At the r²SCAN level, Li2MgIn in Fm-3m, cubic shows a mean atomic volume of 18 Å^3/atom. According to rev-vdW-DF2, V2WMoS8 in P-6m2, hexagonal has a lattice parameter a of 3.165 angstrom, a c-axis length of 24.17 angstrom, a D_calc of 5.054 g/cc and an avg. NN distance r_NN of 2.381 angstrom. At the LDA level, Pt2CuAl in P4/mmm, tetragonal shows a density of electronic states g(E) within roughly 0.2 eV on either side of the Fermi level of 0.179 states/eV per atom and a mean Fermi velocity ⟨v_F⟩ of 6.018 10⁵ m/s. According to PBEsol, YScInN3 in P3m1, trigonal has a heat of formation of -1.2 eV per atom. According to r²SCAN, MnCoPdNi in Pmmm, orthorhombic (ε_biax = -3% in the (100) plane, all other strains zero) has a density of electronic states g(E) within roughly 0.2 eV on either side of the Fermi level of 0.517 states/eV per atom, a mean Fermi velocity ⟨v_F⟩ of 4.793 10⁵ m/s, a spin polarisation of the electronic states near the Fermi level of -46.26 % and a largest on-site spin moment of 3.662 Bohr magnetons. According to rev-vdW-DF2, SnGeSSe in Pm, monoclinic (sheared by +2.25% between the [010] and [100] axes) has a strain energy E_s of 1.498 meV atom⁻¹ and a tangential stress of 0.885 GPa. At the r²SCAN level, NaH2N in I-4, tetragonal (external pressure of 2 GPa) shows a mean atomic volume of 11 Å^3/atom. Measurements on NaH2N (Fddd) at ambient pressure find a volume of 11.79 Å³/atom (diffraction). According to PBE, NbW2Mo2 in Fmm2, orthorhombic (+0.75% biaxial strain parallel to (001)) has a mean atomic volume of 16 Å^3/atom. According to PBE0@PBE, Hg2MgZnS4 in P3m1, trigonal (P3m1 atomic arrangement with 30% mixed pairs) has a calculated E_gap of 2.1 eV. At the PBEsol level, thorium(IV) oxide in Fm-3m, cubic (+2% biaxial strain parallel to (001)) shows a hole effective mass (harmonic mean over directions) of 1.240 m₀, a strain energy E_s of 13.98 meV atom⁻¹ and a ⟨σ_∥⟩ (tension positive) of 7.909 GPa. At the LDA level, CsSnI2Br in P4/mmm, tetragonal (+2.4% biaxial strain parallel to (001)) shows a mean atomic volume of 43 Å^3/atom. According to GFN1-xTB (tight binding), BC8 elemental tin has a mean atomic volume of 30 Å^3/atom. Experimentally, Sn (I41/amd) has a volume of 27.06 Å³/atom (298 K, diffraction). At the BLYP level, L11 PtCu in R-3m, rhombohedral (-1% biaxial strain parallel to (0001)) shows a calculated E_gap of 0.0 eV. According to PBE, LuNbSi2 in Pmc21, orthorhombic (cell parameters taken from ScNbSi2) has a density of electronic states g(E) within roughly 0.2 eV on either side of the Fermi level of 0.239 states/eV per atom. At the PBEsol level, LaSc2RuO6 in R3, rhombohedral shows a heat of formation of -2.8 eV per atom. At the PBE level, a 2D sheet of stannic selenide (cell parameters taken from SnS2) shows a lowest Γ-point phonon frequency excluding acoustic modes (imaginary reported as negative) of 108.7 cm^-1.